Calculated properties

Compound; Space group; Method; Formation energy per atom [eV per atom]; experiment
Al4CON2; Pm; HSE06; -1.4; -
K4OBr2; I4/mmm; r²SCAN; -1.6; -
CoThSi; P4/nmm; r2SCAN+rVV10; -0.7; -
AgPdBa; P63/mmc; r²SCAN; -0.4; -
AlRu2Th2; C2/c; BEEF-vdW; -0.6; -
K2PtN3O6Cl3; P21/m; r2SCAN+rVV10; -0.9; -
Cd3Lu2Gd; Cmmm; r²SCAN; -0.3; -
zinc-blende MgSe; F-43m; r2SCAN+rVV10; -1.4; MgSe (Fm-3m): formation enthalpy -293 kJ/mol (powder, tabulated experimental enthalpy)
CoLuSi3; I4mm; r²SCAN; -0.6; -
NiCs2F6; Fm-3m; r2SCAN+U; -2.4; -
cubic antiperovskite Ca3SiO; -; PBE; -1.5; -
rock-salt LaN; Fm-3m; PBE; -1.3; formation enthalpy -72 kcal/mol, or -1.56 eV/atom (NaCl type)